Formula	Symmetry	Functional	Longitudinal speed of sound in a polycrystal [km/s]	Transverse speed of sound in a polycrystal [km/s]	Elastic Debye temperature [K]	experiment
cubic Os2Y	Fd-3m, No. 227	PET-MAD-S 1.6 (machine-learned potential)	4.069	1.858	238.2	Os2Y (hexagonal Laves C14, MgZn2-type, P63/mmc): Debye temperature = 291 K (calorimetric, low-temperature heat capacity)
cubic Cu4RhTi	F-43m, No. 216	GGA-PBEsol	5.581	2.780	402.1	-
cubic CMg2	Fm-3m, No. 225	r²SCAN	9.263	5.922	817.4	-